| Formula | Space group | Case | Functional | Remark | V/N [A^3/atom] | expt. |
|---|---|---|---|---|---|---|
| Nb2TiMo | No. 123 | - | DFT (LDA) | - | 16.1 | - |
| ordered GeS0.25Se0.5Te0.25 | No. 160 | - | DFT (PBEsol) | doubtful: it relaxed to a cell whose proportions differ from the given one's by over 8% | 22.2 | - |
| Sn6SiO8 | No. 216 | - | DFT (PBEsol) | - | 18.1 | Sn6SiO8 (P63mc): volume 18.77 Å³/atom (diffraction) |
| Ti2RuPt3Si4 | No. 115 | at 15 GPa | PET-OMat-S (machine-learned potential) | - | 14.6 | - |
| CrHfF6 | I4/mmm | - | DFT (PBEsol) | - | 17.0 | - |
| ordered Cd0.4Hg0.6S0.4Se0.6 | No. 8 | -1.2% biaxial strain in the (100) plane | N12 | - | 27.2 | - |
| WMn2GaB4 | Pmmm | - | DFT (PBEsol) | - | 9.1 | - |
| Sc3Co2Al4 | No. 174 | no spin | DFT (PBEsol) | - | 16.1 | - |
| TaMo3 | No. 71 | - | DFT (PBEsol) | - | 15.8 | - |
| Na4In4As3P | P1 | - | DFT (PBEsol) | - | 26.1 | - |
| stannite Cu2ZnSiS4 | I-42m | -1.6% biaxial strain in the (110) plane | hybrid DFT (HSE06) | - | 17.9 | unstrained Cu2ZnSiS4 (Pmn21): volume 18.26 Å³/atom (296 K, diffraction) |
| HfZrPt2AlBi | I-4 | +1% uniaxial strain along [001] | DFT (PBEsol) | - | 21.0 | - |
| TiC | No. 194 | - | BLYP | - | 11.2 | TiC (Fm-3m): volume 10.13 Å³/atom (diffraction) |
| Ti7Ni6 | R-3m | -0.75% biaxial strain in the (0001) plane | r²SCAN+rVV10 | - | 13.2 | - |
| Cd3SeTe2 | No. 139 | at 3 GPa | PET-OMat-S (machine-learned potential) | - | 25.8 | - |
| ordered In0.5Ga0.5BAs2 | No. 1 | - | SevenNet-0+D3(BJ) (machine-learned potential) | - | 18.3 | - |